MoP (P-6m2), +2.4% uniaxial strain along [1-100], other dimensions held by GGA-PBEsol (remark: without LO-TO splitting) → maximum zone-center phonon frequency (no LO-TO splitting) 401 cm-1; vs observed: unstrained MoP (P-6m2): highest zone-centre phonon = 409 cm⁻¹ (single crystal, Raman at room temperature)
HgFe2Y3 (P4/mmm) by r²SCAN (remark: not the ground state; doubtful: it relaxed to a cell whose proportions differ from the given one's by over 8%; without LO-TO splitting) → maximum zone-center phonon frequency (no LO-TO splitting) 185 cm-1
BiTlMgCl6 (P312) by GGA-PBEsol (remark: without LO-TO splitting) → maximum zone-center phonon frequency (no LO-TO splitting) 271 cm-1
Ag4SnSb (P4/mmm), +1.5% biaxial strain in the (110) plane, other dimensions held by GGA-PBEsol (remark: without LO-TO splitting) → maximum zone-center phonon frequency (no LO-TO splitting) 135 cm-1